Ag3CuBa4 (No. 25) | r2SCAN | plasma frequency 3.54 eV | rms Fermi velocity 4.75 ×10⁵ m/s | resistivity times mean free path 19.8 ×10⁻¹⁶ Ω m² | lowest plasma frequency 2.67 eV | highest plasma frequency 4.25 eV | resistivity times mean free path along best axis 14.2 ×10⁻¹⁶ Ω m²
orthorhombic CuS (Cmcm) | r2SCAN | plasma frequency 3.41 eV | rms Fermi velocity 5.17 ×10⁵ m/s | resistivity times mean free path 22.0 ×10⁻¹⁶ Ω m² | lowest plasma frequency 1.34 eV | highest plasma frequency 4.08 eV | resistivity times mean free path along best axis 15.5 ×10⁻¹⁶ Ω m² [experiment: CuS (P63/mmc): plasma energy = 4.02 eV (nanostructure, Drude fit)]
BiZnPd6Ba2 (No. 12) | r2SCAN | plasma frequency 2.31 eV | rms Fermi velocity 3.24 ×10⁵ m/s | resistivity times mean free path 33.8 ×10⁻¹⁶ Ω m² | lowest plasma frequency 1.70 eV | highest plasma frequency 2.71 eV | resistivity times mean free path along best axis 27.0 ×10⁻¹⁶ Ω m²
Ga3CuSc4 (No. 25) | r2SCAN | plasma frequency 3.36 eV | rms Fermi velocity 3.56 ×10⁵ m/s | resistivity times mean free path 16.7 ×10⁻¹⁶ Ω m² | lowest plasma frequency 2.17 eV | highest plasma frequency 4.54 eV | resistivity times mean free path along best axis 10.2 ×10⁻¹⁶ Ω m²
Zn9Ag2La (No. 166) | r2SCAN | plasma frequency 4.10 eV | rms Fermi velocity 6.81 ×10⁵ m/s | resistivity times mean free path 20.9 ×10⁻¹⁶ Ω m² | lowest plasma frequency 3.65 eV | highest plasma frequency 4.31 eV | resistivity times mean free path along best axis 19.3 ×10⁻¹⁶ Ω m²
ZnIr4Y5 (No. 123) | r2SCAN | plasma frequency 3.61 eV | rms Fermi velocity 5.48 ×10⁵ m/s | resistivity times mean free path 23.4 ×10⁻¹⁶ Ω m² | lowest plasma frequency 2.94 eV | highest plasma frequency 3.90 eV | resistivity times mean free path along best axis 19.7 ×10⁻¹⁶ Ω m²
Pd3K2As (No. 166) | r2SCAN | plasma frequency 3.54 eV | rms Fermi velocity 6.47 ×10⁵ m/s | resistivity times mean free path 25.5 ×10⁻¹⁶ Ω m² | lowest plasma frequency 3.50 eV | highest plasma frequency 3.57 eV | resistivity times mean free path along best axis 25.3 ×10⁻¹⁶ Ω m²
Au5Ag2La5 (No. 12) | r2SCAN | plasma frequency 2.95 eV | rms Fermi velocity 3.72 ×10⁵ m/s | resistivity times mean free path 22.6 ×10⁻¹⁶ Ω m² | lowest plasma frequency 2.23 eV | highest plasma frequency 3.74 eV | resistivity times mean free path along best axis 14.9 ×10⁻¹⁶ Ω m²
Al3AuTi2 (No. 166) | r2SCAN | plasma frequency 3.66 eV | rms Fermi velocity 3.40 ×10⁵ m/s | resistivity times mean free path 14.0 ×10⁻¹⁶ Ω m² | lowest plasma frequency 3.55 eV | highest plasma frequency 3.88 eV | resistivity times mean free path along best axis 12.4 ×10⁻¹⁶ Ω m²
AgPdMg3 (No. 63) | r2SCAN | plasma frequency 7.27 eV | rms Fermi velocity 10.6 ×10⁵ m/s | resistivity times mean free path 10.2 ×10⁻¹⁶ Ω m² | lowest plasma frequency 7.00 eV | highest plasma frequency 7.41 eV | resistivity times mean free path along best axis 9.77 ×10⁻¹⁶ Ω m²
AlAuSc2C (No. 123) | r2SCAN | plasma frequency 4.55 eV | rms Fermi velocity 4.89 ×10⁵ m/s | resistivity times mean free path 12.6 ×10⁻¹⁶ Ω m² | lowest plasma frequency 4.52 eV | highest plasma frequency 4.60 eV | resistivity times mean free path along best axis 11.3 ×10⁻¹⁶ Ω m²
AlMn5Cr4 (No. 123) | r2SCAN | plasma frequency 3.94 eV | rms Fermi velocity 3.70 ×10⁵ m/s | resistivity times mean free path 13.3 ×10⁻¹⁶ Ω m² | lowest plasma frequency 2.59 eV | highest plasma frequency 4.46 eV | resistivity times mean free path along best axis 10.5 ×10⁻¹⁶ Ω m²